Simulation summary

Within GGA-PBE, CdAs2 (Pna2_1) is found to have a lowest ω_opt(Γ) (< 0 if imaginary) of 40.90 1/cm.
Ti4AlSi3 (Pm) (-0.8% biaxial strain in the (010) plane) was studied in GGA-PBEsol, where its calculated energy gap equals 0.00 eV.
Within GW (G₀W₀@PBE), ordered Na0.5Li0.5H (P4/mmm) (+1% biaxial strain in the (001) plane) is found to have a calculated minimum direct band gap of 5.973 eV.
Within PBE+D3, InB3N2P2 (P2_1/m) is found to have a calculated energy gap of 0.00 eV.
Cs2HgSe (Fm-3m) was studied in GGA-PBE, where its calculated energy gap equals 1.69 eV.
ZrO2 (I4/m) was studied in WC, where its calculated minimum direct band gap equals 4.178 eV. As measured, ZrO2 (monoclinic, P21/c) has a smallest direct gap of 5.3 eV (electron energy loss spectroscopy).
Within SevenNet-l3i5 (machine-learned potential), SrHfO3 (R3m) (at 10 GPa) is found to have a lowest ω_opt(Γ) (< 0 if imaginary) of 52.53 1/cm.
Within GGA-PBE, SnGeSi4N8 (Pm) (-1.2% uniaxial strain along [100]) is found to have a directionally averaged hole effective mass (harmonic mean) of 1.520 m0, a strain energy of 1.069 meV/atom and a uniaxial stress (tension positive) of -2.265 GPa.
In2GaP3 (P3m1) (on the lattice of In2GaAs3) was studied in GGA-PBE (remark: doubtful), where its G_VRH equals 28.37 GPa, its Hill-averaged Young's modulus equals 66.69 GPa, its elastic constant C11 equals 72.83 GPa, its elastic constant C12 equals 19.35 GPa, its elastic constant C13 equals 9.24 GPa and its elastic constant C33 equals 86.64 GPa.
Within HSE06@PBE, InGaN2 (R-3m) (on the lattice of InAlN2) is found to have a calculated energy gap of 1.76 eV. Measurements on In0.5Ga0.5N (alloy, wurtzite, P63mc) find a band gap of 1.75 eV (film, 295 K, optical absorption).
Within MACE-MPA-0 (machine-learned potential), IrAl2 (P4/mmm) (+0.5% uniaxial strain along [110]) is found to have a volume of 17.0 Å3/atom.
Fe4PtNi3 (P4/mmm) (+4.5% shear strain between [001] and [110]) was studied in GGA-PBEsol, where its average nearest-neighbor distance ⟨dNN⟩ equals 2.462 angstrom, its smallest first-neighbour distance of nickel equals 2.440 angstrom and its maximum distance from Ni to its first-shell neighbors equals 2.631 angstrom.
Within GGA-PBEsol, zinc blende GaBi (+0.8% uniaxial strain along [001]) is found to have a volume of 31.8 Å3/atom.
Within vdW-DF-C09, HfAuGa (P-6m2) (+1.5% biaxial strain in the (0001) plane) is found to have an electronic density of states near the Fermi level (within about 0.2 eV) of 0.452 states/eV per atom, a strain energy of 7.599 meV/atom and an average in-plane stress (σxx + σyy)/2 (tensile > 0) of 4.370 GPa.
LuInN2 (P4/mmm) was studied in MACE-MPA-0 (machine-learned potential), where its G_VRH equals 124.7 GPa, its Hill-averaged Young's modulus equals 303.6 GPa, its elastic constant C11 equals 377.8 GPa, its elastic constant C12 equals 65.21 GPa, its elastic constant C13 equals 99.64 GPa and its elastic constant C33 equals 326.8 GPa.
A sheet of In2TaNbP4Br4 was studied in HSE06@PBE (remark: doubtful), where its electron affinity (EA) equals 5.31 eV.
rock salt RbCl was studied in GGA-PBE, where its incompressibility equals 14 GPa. Experimentally, it has a bulk modulus of 15.6 GPa (ultrasonic).
GeSi4C4Sn (R3m) (-0.8% biaxial strain in the (0001) plane) was studied in SevenNet-0 (machine-learned potential), where its volume equals 13.3 Å3/atom.
Within LDA, BaSi6 (Cmcm) is found to have an a-axis lattice constant of 4.453 angstrom, a b lattice parameter of 10.29 angstrom, a length of lattice vector c of 11.82 angstrom, a theoretical density of 3.752 g cm⁻³ and an average nearest-neighbor distance ⟨dNN⟩ of 2.498 angstrom. In the lab, it shows a = 4.479, b = 10.368, c = 11.963 Å (293 K, diffraction, on the paper's own axes).
Heusler ScPd2In (Fm-3m) was studied in PET-OMat-S (machine-learned potential), where its G_VRH equals 31.97 GPa, its Hill-averaged Young's modulus equals 87.97 GPa, its elastic constant C11 equals 136.5 GPa, its elastic constant C12 equals 109.1 GPa, its elastic constant C44 equals 55.69 GPa and its Poisson's ratio (Voigt–Reuss–Hill average) equals 0.376.
InGaAsSb (R3m) (+1.5% biaxial strain in the (0001) plane) was studied in GGA-PBE, where its strain energy equals 4.104 meV/atom and its average in-plane stress (σxx + σyy)/2 (tensile > 0) equals 1.484 GPa.
Cr3Si-type Nb3Sb (-1.2% biaxial strain in the (001) plane) was studied in AM05, where its strain energy equals 6.794 meV/atom and its average in-plane stress (σxx + σyy)/2 (tensile > 0) equals -5.005 GPa.
KBBF (KBe2BO3F2) (R32) (-0.75% biaxial strain in the (0001) plane) was studied in GGA-PBE, where its lattice strain perpendicular to the (0001) planes equals 0.799 %.
Within PBE+D3(BJ), PdPbBi (I4mm) (+0.5% biaxial strain in the (001) plane) is found to have an a-axis lattice constant of 3.380 angstrom, a length of lattice vector c of 12.66 angstrom, a theoretical density of 12.00 g cm⁻³, an average nearest-neighbor distance ⟨dNN⟩ of 2.951 angstrom, a smallest first-neighbour distance of bismuth of 2.921 angstrom and a maximum distance from Bi to its first-shell neighbors of 2.921 angstrom.
Within r²SCAN, MgZn2O3 (I-4m2) (-1.2% biaxial strain in the (001) plane) is found to have a calculated minimum direct band gap of 1.944 eV. As measured, MgZn2O3 (alloy, P63mc) has a band gap of 3.99 eV (film, optical transmission).
V2WMo2C5 (R-3m) (on the lattice of V2WNb2C5) was studied in WC, where its calculated energy gap equals 0.00 eV.
Within GGA-PBE, monoclinic WO3 (P2_1/c) (at 2 GPa) is found to have a maximum distance from O to its first-shell neighbors of 1.983 angstrom and a volumetric change of -4.591 %.
Within r²SCAN, ScHF2 (P4/mmm) (remark: doubtful: it includes the strain energy of another functional's geometry) is found to have a formation enthalpy of -2.93 eV atom⁻¹.
Mo2GaC MAX phase (-1.2% biaxial strain in the (0001) plane) was studied in r²SCAN, where its electronic density of states near the Fermi level (within about 0.2 eV) equals 0.528 states/eV per atom.
Within LDA, W3GeSi5 (Cm) (+1.5% uniaxial strain along [010]) (remark: doubtful) is found to have an electronic density of states near the Fermi level (within about 0.2 eV) of 0.094 states/eV per atom.
ordered Zr0.5Ti0.5O2 (I-4m2) (+3% uniaxial strain along [001], other dimensions held) was studied in HSEsol, where its calculated minimum direct band gap equals 3.825 eV. As measured, unstrained Zr0.5Ti0.5O2 (alloy, Pbcn) has a band gap of 3.65 eV (diffuse reflectance at room temperature).
BVC2 (P3m1) was studied in r²SCAN, where its electronic density of states near the Fermi level (within about 0.2 eV) equals 0.305 states/eV per atom.